Computed values

| Compound | Space group | expt. | Method | Bulk elastic modulus [GPa] |
|---|---|---|---|---|
| BaSrCoN<sub>2</sub> | C2/m | - | r2SCAN | 55 |
| InGeTe | R-3m | - | PBEsol | 26 |
| Ca<sub>5</sub>Al<sub>2</sub>Sb<sub>6</sub> | Pbam | bulk modulus = 39.4 GPa (polycrystal, 300 K, ultrasonic sound velocities) | r2SCAN+rVV10 | 45 |
| Li4Mn3Ti2O10 | P-1 | - | r2SCAN+U | 100 |
| TlPr<sub>3</sub>O<sub>6</sub> | Cmc2<sub>1</sub> | - | r2SCAN | 123 |
| Y4AuTe3 | Cmmm | - | r2SCAN+rVV10 | 63 |
| La(CN2)F | Cmcm | - | r2SCAN | 105 |
| MgTi<sub>3</sub>O | Cmcm | - | r2SCAN | 112 |